DFT results

In the lab, unstrained VN (Fm-3m) shows a volume of 8.79 Å³/atom (diffraction). At the PBE level, VN (space group P63mc) (+1% biaxial strain in the (0001) plane) shows a V/N of 10.8 Å3/atom.
At the PBE+D3(BJ) level, Mo4S3Se5 (space group P3m1) (P3m1 order with 10% unlike pairs) shows an E_form of -0.79 eV per atom.
According to PBEsol, FePtNi₆ (space group Cmcm) (ε_biax = +1.5% in the (010) plane) has a V/N of 11.4 Å3/atom.
According to MS2, SnSiGe₂O₈ (space group P-1) (ε_biax = +0.5% in the (001) plane) has an effective mass of electrons of 0.25 mₑ.
At the PBE level, PbTiTe3 (space group Amm2) shows an E_form of -0.31 eV per atom.
According to optB86b-vdW, ScB₅P₆ (space group Amm2) has a DOS near EF (about ±0.4 eV) of 0.236 states/eV per atom.
According to GLLB-SC, PbSnCl4 (space group R-3m) (-3.6% biaxial strain in the (11-20) plane) has a calculated minimum direct band gap of 5.083 eV.
At the revPBE level, AlB2-type TiB2 (space group P6/mmm) (-3% biaxial strain in the (11-20) plane, other dimensions held) shows a DOS near EF (about ±0.2 eV) of 0.112 states/eV per atom.
Measurements on MgZnO2 (alloy, P63mc) find a band gap of 4.5 eV (film). According to GLLB-SC, MgZnO₂ (space group Cm) (uniaxially strained by +1.5% along [100]) has a calculated minimum direct band gap of 4.135 eV.
At the r2SCAN level, CdZnSe2 (space group P-4m2) shows a lowest optical phonon frequency at Γ (imaginary shown as negative) of 54.49 cm-1.
According to PBEsol, Bi-I (ε_biax = -0.75% in the (0001) plane) has a lowest optical phonon frequency at Γ (imaginary shown as negative) of 70.27 cm-1.
According to PET-MAD-S 1.6+D3(BJ) (machine-learned potential), Mo₄SSe₇ (space group Pm) (uniaxially strained by -2.4% along [100]) has an E_strain of 6.079 meV/atom and an applied uniaxial stress (σ > 0 for tension) of -4.039 GPa.
At the PBE level, a 2D form of Pt₃SSe₅ shows a calculated minimum direct band gap of 1.540 eV.
According to PET-OMAD-S (machine-learned potential), BiNbTe4 (space group Imma) (-0.5% biaxial strain in the (010) plane) has an E_strain of 0.146 meV/atom and a mean in-plane stress (negative in compression) of -0.101 GPa.
According to PBE+D3(BJ), Ga₄TeSe₃ (space group P3m1) (+2.25% shear, axes [1-100] and [0001]) has an effective mass of electrons of 0.09 mₑ.
At the rSCAN level, NbMoCN (space group C2) (ε_biax = -1% in the (001) plane) shows a DOS near EF (about ±0.2 eV) of 0.151 states/eV per atom, an E_strain of 4.967 meV/atom and a mean in-plane stress (negative in compression) of -7.489 GPa.
According to AM05, CoNiSi₄ (space group P4/mmm) (uniaxially strained by +1.5% along [001]) has a DOS near EF (about ±0.2 eV) of 0.187 states/eV per atom, an E_strain of 1.226 meV/atom and an applied uniaxial stress (σ > 0 for tension) of 2.135 GPa.
In the lab, PbSnO3 (phase not stated) shows a density of 8.1 g/cm³. At the PBEsol level, cubic perovskite PbSnO3 (space group Pm-3m) shows a ρ of 9.187 g/cm³, a mean distance to the closest neighbouring atom of 2.205 angstrom, a lattice constant a of 4.073 angstrom and a mean distance d_avg of the 6 nearest atoms from the Sn site of 2.037 angstrom.
At the PET-OMat-S (machine-learned potential) level, In₂AlGaN₄ (space group Cm) (ε_biax = -1% in the (100) plane) shows a V/N of 13.3 Å3/atom.
According to PBEsol, MoRuSi (space group F-43m) has a V/N of 15.9 Å3/atom.
According to rev-vdW-DF2, SnZrWSe₆ (space group P3m1) (pressurized to 2 GPa) has a lattice constant a of 3.637 angstrom, a lattice parameter c of 17.83 angstrom, a ρ of 7.053 g/cm³, a mean distance to the closest neighbouring atom of 2.639 angstrom, a shortest Zr–neighbor distance in the first coordination shell of 2.659 angstrom and a d_max from Zr to its first coordination shell of 2.666 angstrom.
According to CHGNet 0.3.0 (machine-learned potential), Mn₆O (space group P-31m) (uniaxially strained by +1.5% along [0001]) (remark: doubtful: it relaxed to a cell whose proportions differ from the given one's by over 8%) has a V/N of 10.3 Å3/atom.
According to MACE-MPA-0 (machine-learned potential), Cs₂SnI₆ double perovskite has a longitudinal sound speed in the polycrystalline material of 1.755 km/s, a transverse acoustic velocity vT in polycrystalline form of 0.870 km/s and a Debye temperature from elastic wave velocities of 79.91 K.
In the lab, unstrained SiC (cubic, F-43m) shows a smallest direct gap of 6.0 eV (300 K). At the GW (G0W0 from PBEsol) level, 4H-SiC (space group P63mc) (-1.5% biaxial strain in the (0001) plane) shows a calculated minimum direct band gap of 4.272 eV.